First-principles data

1. trigonal InGaAlN₃ (space group P3m1), (0001) plane strained biaxially by -2.4%: PBEsol volume 12 Å³ per atom
2. zinc-blende SiGe, (001) plane strained biaxially by -1.5%: r2SCAN volume 21 Å³ per atom
3. rock-salt ZrC, (001) plane strained biaxially by +1.5%: r2SCAN volume 13 Å³ per atom [measured: unstrained ZrC (Fm-3m): volume 12.98 Å³/atom (298 K, diffraction)]
4. tetragonal CoAl₃ (space group P4/mmm): EAM (force field) volume 15 Å³ per atom
5. tetragonal Zn₂SSe (space group P-4m2), (001) plane strained biaxially by -3%: LDA volume 20 Å³ per atom
6. tetragonal HfZrTi₂N₄ (space group P4/mmm): r2SCAN volume 11 Å³ per atom
7. tetragonal Pt₂Si (space group I4/mmm), under 6 GPa: r2SCAN volume 15 Å³ per atom [measured: Pt2Si (I4/mmm) at ambient pressure: volume 15.49 Å³/atom (diffraction)]
8. pyrite-type OsSe₂: PBEsol volume 17 Å³ per atom [measured: volume 17.52 Å³/atom (diffraction)]
9. silver subfluoride (Ag₂F) (space group P-3m1), +1% [1-100] uniaxial strain: PBEsol volume 14 Å³ per atom [measured: unstrained Ag2F (P-3m1): volume 14.56 Å³/atom (diffraction)]
10. zinc-blende CdS (space group F-43m): PBE volume 26 Å³ per atom [measured: volume 24.81 Å³/atom (diffraction)]
11. GaAlP2 (space group I-42d): GFN1-xTB (tight binding) volume 22 Å³ per atom
12. KTaO3 (space group Pm-3m): r²SCAN+rVV10 volume 13 Å³ per atom [measured: volume 12.69 Å³/atom (298 K, diffraction)]
13. cubic Ga₄SbAs₃ (space group P-43m): GFN1-xTB (tight binding) volume 25 Å³ per atom
14. hcp Cd, +0.8% [0001] uniaxial strain: PET-OMat-S (machine-learned potential) volume 23 Å³ per atom [measured: unstrained Cd (P63/mmc): volume 21.59 Å³/atom (diffraction)]
15. AuCu3-type YIn₃, (001) plane strained biaxially by +0.5%: PET-MAD-S 1.6 (machine-learned potential) volume 25 Å³ per atom [measured: unstrained YIn3 (Pm-3m): volume 24.33 Å³/atom (diffraction)]
16. chalcopyrite ZnSiAs₂ (space group I-42d): PBE volume 22 Å³ per atom